Calculated properties

Compound & Symmetry & Case & Functional & Remark & Result & experimental value \\
\hline
molybdenum diselenide & - & two-dimensional crystal & r2SCAN meta-GGA & - & mean in-plane Young's modulus of the sheet 109.6 N/m & - \\
2H-indium arsenide & - & (0001) in-plane biaxial strain of +2% & GFN1-xTB (tight binding) & without LO-TO splitting & highest zone-center phonon frequency 225 cm⁻¹ & InAs (P63mc): highest zone-centre phonon 217.2 cm⁻¹ (nanostructure, 78 K, Raman scattering) \\
cesium azide & P4/mmm & - & DFT-LDA & - & mean electronic relative permittivity 2.735; long-wavelength refractive index (mean over directions) 1.654; birefringence (extraordinary less ordinary index) 0.403; lowest optical phonon at the zone centre (negative if imaginary) 117.3 cm⁻¹ & - \\
T-lanthanum cuprate & I4/mmm & - & MACE-MPA-0 (machine-learned potential) & - & volume 13.7 Å³ per atom & La2CuO4 (Cmce): volume 13.63 Å³/atom (diffraction) \\